Simulation summary

r2SCAN+rVV10 predicts that Cs4RbLi4Te4 (I4/mmm) has a density of 3.84 g/cm³, an energy above competing phases of 29 meV/atom, a cohesive energy of 2.72 eV/atom and a states at Fermi level of 0.10 per eV per atom.
HSE06 predicts that Ba15 Ir4 O45 Sc16 (C2/m) has a theoretical band gap with spin-orbit coupling of 2.97 eV.
HSE06 gives Cu1 Li3 S2 (I-42d) an energy above competing phases of 6 meV/atom.
r2SCAN+U predicts that β-manganese dioxide (P42/mnm) has a largest atomic moment of 2.52 μB, a magnetisation of 0.00 T and a lead of parallel spins over the best other order of -31 meV per magnetic atom. Experiment gives it an ordered moment of 2.34 μB (for Mn).